Experimentally, bulk HfO2 (monoclinic, P21/c) has a smallest direct gap of 5.61 eV (powder, 300 K, diffuse reflectance). According to LAK, the (100) surface of HfO2 (P42/nmc) (3.6 Å film) has a theoretical direct band gap of 4.522 eV.
At the DFT-HSE06 level, the (11-20) surface of In2NP (P3m1) (3.9 Å film) shows a theoretical direct band gap of 2.530 eV.
At the HSE06@PBE level, a (0001) film of SiO2 (about 7 Å thick) shows a theoretical direct band gap of 5.356 eV.
At the DFT-r2SCAN level, the (110) surface of CuPN2 (I-42d) (9.3 Å film) shows a theoretical direct band gap of 1.885 eV.
At the HSEsol level, a 2D slab of Mo3S4SeTe (Cm) (1 layer) shows a theoretical direct band gap of 2.052 eV.
Experimentally, bulk W0.5Mo0.5Se2 (alloy, P63/mmc) has a smallest direct gap of 1.6 eV (80 K, reflectance). At the DFT-PBEsol level, a 2D slab of ordered W0.5Mo0.5Se2 (C2/m) (2 layers) shows a theoretical direct band gap of 1.411 eV.
At the HSE06@PBE level, the (11-20) facet of AlGaInAs3 (P3m1) (4.1 Å film) shows a theoretical direct band gap of 2.494 eV.
According to HSE06@PBE, the (100) surface of CsLiBr2 (P4/nmm) (10.5 Å film) has a theoretical direct band gap of 5.361 eV.
At the GLLB-SC level, the (010) surface of SnSiO4 (Cmmm) (13.0 Å film) shows a theoretical direct band gap of 3.579 eV.
At the HSE06@PBE level, the (0 1 0) facet of ordered Ge0.125Si0.875 (Cmm2) (19.0 Å film, hydrogen-capped) shows a theoretical direct band gap of 1.209 eV.
Measurements on bulk CdTe (sphalerite, F-43m) find a band gap of 1.5 eV (at Γ). At the HSE06@PBE level, the (1 1 0) facet of cubic cadmium(II) telluride (13.8 Å film) shows a theoretical direct band gap of 1.928 eV.
According to HSE06@PBE, the (11-20) facet of SnGe2SeTe2 (P3m1) (4.2 Å film) has a theoretical direct band gap of 1.410 eV.
According to optB88-vdW, Si2CN4 (Aea2) has a theoretical direct band gap of 4.349 eV.
At the DFT-PBEsol level, the (0 1 0) facet of Cd3SSeTe (Imm2) (11.1 Å film) shows a theoretical direct band gap of 0.985 eV.
As measured, bulk PbS0.5Se0.5 (alloy, Fm-3m) has a band gap of 0.33 eV (300 K). At the DFT-PBEsol level, the (11-20) facet of ordered PbS0.5Se0.5 (R-3m) (4.2 Å film) shows a theoretical direct band gap of 1.833 eV.
Experiment gives PbI2 (P63mc) an optical gap of 2.58 eV (nanostructure, 3 layers, 3 nm, 4 K, exciton photoluminescence peak wavelength). According to PBE0@PBE, a 2D slab of 4H-plumbous iodide (3 layers) has a theoretical direct band gap of 3.757 eV.